[LDA] TaNbV2N4 [Pmm2]: volume = 9.5 Å³ per atom
[PET-OMat-S (machine-learned potential)] CaMg2Cd2 [I4/mmm]: formation energy = -0.19 eV per atom
[optB88-vdW] NaMgSb [P4/nmm]: volume = 27.6 Å³ per atom; vs observed: volume 27.57 Å³/atom (diffraction)
[mTASK] CaRhO6I [P312] (remark: doubtful): hole mass (harmonic mean over directions) = 3.340 m_e
[r²SCAN] Ag2GeTe3 [Cmc2_1]: volume = 31.4 Å³ per atom
[GGA-PBEsol] Ba4PbO5 [I4], +2% biaxial strain in the (001) plane: energy relative to the unstrained cell = 6.541 meV/atom, mean in-plane stress, positive in tension = 2.518 GPa
[HSE06] Sr4Zn [I4/m]: formation energy = -0.03 eV per atom
[PBEsol+DMFT] MnPt (platinum manganese) [Pmma] (remark: not the ground state): largest lasting moment of a d shell in the paramagnet = 3.914 μB, largest instantaneous moment of a d shell = 4.019 μB
[r²SCAN] Ba2Sr2Ti2Te3Se5 [P1]: formation energy = -1.75 eV per atom
[r²SCAN] CoRh4Ti5 [P4/mmm]: density of states within about 0.2 eV of the Fermi level = 1.226 states/eV per atom
[r²SCAN] Nb2Pt [I4/mcm], +1.6% biaxial strain in the (001) plane: volume = 18.1 Å³ per atom
[PET-OMat-S (machine-learned potential)] YAlB [Cmcm]: formation energy = -0.25 eV per atom
[evGW@r²SCAN] Cu3AgCl4 [I-42m], +1.6% biaxial strain in the (001) plane: calculated smallest direct gap = 2.222 eV
[MACE-MPA-0 (machine-learned potential)] VRu3 [Pm-3m]: volume = 13.8 Å³ per atom
[optB88-vdW] TlCdRhCl6 [P312], +1% biaxial strain in the (10-10) plane: volume = 28.8 Å³ per atom
[LDA+U] Ba2FeO2F2 [I4/mmm], on the lattice of Sr2FeO2F2: largest spin moment on one atom = 3.575 μB